DFT results

| crystal | symmetry | case | theory | remark | result | observed |
|---|---|---|---|---|---|---|
| Ni2CuSn | P63/mmc, hexagonal | - | DFT-PBEsol | - | min. optical phonon freq. at Γ (imag. as negative) 51.17 cm⁻¹ | - |
| Ti3Ge5As | C2, monoclinic | - | DFT-HSE06 | - | D(E) averaged from about 0.2 eV below to about 0.2 eV above E_F 0.278 states/eV per atom | - |
| ZrNiCu | I4mm, tetragonal | on the lattice of TiNiCu | DFT-PBEsol | - | min. optical phonon freq. at Γ (imag. as negative) 228.1 cm⁻¹ | - |
| Pd4CuAuSn4 | C2/m, monoclinic | - | MACE-MPA-0 (machine-learned potential) | - | isotropic shear modulus μ (Hill approximation) 16.08 GPa; VRH-averaged elastic modulus E 45.38 GPa; maximum zone-centre phonon frequency ω_max of the modelled cell 161.5 cm⁻¹; excess enthalpy over a mechanical mixture of P-3m1 Pd2AuSn2 and P-3m1 Pd2CuSn2 2.289 meV per atom; isotropic Poisson ratio (VRH) 0.411; polycrystalline longitudinal sound velocity 3.290 km s⁻¹ | - |
| In2SnBi2 | C2/m | - | DFT-HSE06 | - | E_form 0.08 eV per atom | - |
| CuPbGeAs3 | P1 | - | optB86b-vdW | doubtful: it includes the strain energy of another functional's geometry | excess enthalpy over a mechanical mixture of Cc CuGe2As3 and Cc CuPb2As3 5.611 meV per atom | - |
| SrSc2O4 | Cmcm | - | r2SCAN+rVV10 | - | calculated energy band gap 3.30 eV | - |
| CrAu3 | Pm-3m, cubic | on the lattice of CrIr3 | DFT-r2SCAN | - | average nearest-neighbor distance 2.691 angstrom; average distance from the Au site to its 12 nearest neighbors 2.691 angstrom | - |
| monoclinic Cu2GeS3 | Cc | +0.5% biaxial strain in the (010) plane | DFT-HSE06 | - | calculated direct band gap 1.316 eV; elastic strain energy 0.420 meV per atom; mean in-plane stress (negative in compression) 0.723 GPa | unstrained Cu2GeS3 (Cc): band gap 1.65 eV (powder, 295 K, quantum-efficiency edge) |
| Zn3Se2Te | P3m1, trigonal | - | PET-OMat-S (machine-learned potential) | - | cell volume per atom 25.6 Å³ per atom | - |
| B2 RhAl | - | -2% biaxial strain in the (110) plane | GW (G0W0 from PBEsol) | - | calculated energy band gap 0.00 eV | - |
| IrSnTe | P21/c | -4.5% biaxial strain in the (001) plane | DFT-HSE06 | - | calculated direct band gap 1.007 eV | - |